First-principles data

Crystal	Space group	System	Functional	Remark	Result	experiment
WSnS4	Imma	-	DFT (PBEsol)	-	longest distance from S to its first shell of neighbours 2.636 Å	-
rock-salt BaO	-	-	GW (G0W0 from PBE)	-	calculated smallest direct gap 3.240 eV	smallest direct gap = 3.98 eV (NaCl type, single crystal, 2 K, direct gap at X point)
MgCdZn2O4	P3m1	-1% biaxial strain in the (0001) plane	DFT (PBE)	-	mean electron mass 0.15 electron masses	-
Li4PCl	No. 166	+2% biaxial strain parallel to (0001), zero out-of-plane strain	DFT (PBEsol)	doubtful	hole mass (harmonic mean over directions) 0.474 m_e	-
GeSiO4	Fmmm	at 6 GPa	WC	-	calculated smallest direct gap 4.087 eV	-
WSeTe	-	sheet, +0.5% biaxial strain in its plane	DFT (PBEsol)	-	mean distance to the nearest neighbour 2.594 Å; height between the outermost atoms 3.475 Å; shortest distance from Te to its first shell of neighbours 2.702 Å; longest distance from Te to its first shell of neighbours 2.702 Å	-
Pb2NbSnO6	P4/mmm	-	r2SCAN meta-GGA	-	energy of formation -1.88 eV per atom	-
PbHgSSe	No. 160	-	DFT (PBEsol)	-	volume 31.2 Å³ per atom	-
BaMoP2O8	No. 12	+2% [001] uniaxial strain, lateral dimensions fixed	DFT-LDA	-	net moment 0.17 μB per atom	-
LaYLu2O6	No. 123	-	DFT (PBEsol)	-	volume 14.5 Å³ per atom	-
HgMg7S6Te2	No. 156	-	SevenNet-0 (machine-learned potential)	-	volume 26.2 Å³ per atom	-
InAlSb2	No. 160	[1-100]–[0001] shear strain: +6.75%	PBEsol+D3	-	lowest optical phonon at the zone centre (negative if imaginary) 35.54 cm⁻¹	-
AuAgCu2In2	No. 187	-	SCAN	-	density of states within about 0.2 eV of the Fermi level 0.223 states/eV per atom	-
LaVO3	No. 167	[11-20]–[1-100] shear strain: +3%	DFT (PBEsol)	-	density of states within about 0.2 eV of the Fermi level 0.527 states/eV per atom; spin polarisation near the Fermi level 91.99 %; largest spin moment on one atom 1.714 μB; energy relative to the unstrained cell 1.833 meV/atom; shear stress 1.953 GPa	unstrained LaVO3 (distorted perovskite, Pnma): ordered moment = 1.3 μB (for V, neutron scattering)
NbWSSe3	P3m1	-1% biaxial strain in the (0001) plane	GFN1-xTB (tight binding)	-	volume 17.6 Å³ per atom	-
Ga3AlP3As	No. 8	ε_biax = +3% in the (010) plane	GW (G0W0 from PBE)	-	calculated smallest direct gap 1.928 eV	-